1. Ti2Si3C5 (space group P3m1, #156), [0001] axis strained uniaxially by -1%: PBE (remark: doubtful) electron band mass 0.91 m₀
2. LiCaGa2 (space group F-43m, #216): PBEsol mean atomic volume 18.8 Å^3/atom
3. Cd7Sn (space group P4/mmm, #123), applied [001]–[100] shear of +3%: PBEsol density of states within about 0.2 eV of the Fermi energy 0.358 states/eV per atom, shear stress -0.232 GPa
4. MgHgS2 (space group R3m, #160): PBEsol formation energy per atom -0.79 eV per atom
5. Co3PdNi3 (space group R3, #146): revPBE magnetic moment per atom 1.08 Bohr magnetons per atom
6. Mg3B2O6 (space group Pnnm): PET-OMat-S (machine-learned potential) mean atomic volume 9.6 Å^3/atom; vs lab value: volume 9.29 Å³/atom (diffraction)
7. Na2Bi2S3Se (space group Imm2, #44), [001] axis strained uniaxially by +0.8%: PET-OMat-S+D3(BJ) (machine-learned potential) mean atomic volume 23.7 Å^3/atom
8. NbMoNi6 (space group P-6m2): vdW-DF2 density of states within about 0.2 eV of the Fermi energy 0.714 states/eV per atom
9. Zr3Cu (space group Pm-3m, #221): PET-OMat-S (machine-learned potential) mean atomic volume 20.1 Å^3/atom
10. HZO (space group Pmmn, #59), [100] axis strained uniaxially by -0.5%: AM05 electron band mass 0.86 m₀
11. Pb3Se2Te (space group P-3m1, #164), (0001) in-plane biaxial strain of -0.75%: PBEsol mean atomic volume 29.7 Å^3/atom
12. BaMnPBi (space group I4/mmm, #139): LDA maximum atom-resolved spin moment 3.412 Bohr magnetons
13. MnZn4 (space group Im-3m, #229), [001] axis strained uniaxially by +1%: PBE (remark: not the ground state) mean atomic volume 17.5 Å^3/atom
14. rock salt tin telluride (space group Fm-3m, #225): AM05 mean atomic volume 31.3 Å^3/atom; vs lab value: volume 31.45 Å³/atom (diffraction)
15. normal spinel magnesium gallate, under 6 GPa: HSE06@PBE calculated lowest direct band-gap energy E_dir 5.297 eV
16. Pb4SSe2Te (space group Cm, #8), +1.5% biaxial (100) strain at constant perpendicular cell length: PBEsol mean nearest-neighbour (NN) spacing 3.049 Å, shortest Se–X distance (X in the first shell) 3.067 Å, maximum first-shell bond length around selenium 3.146 Å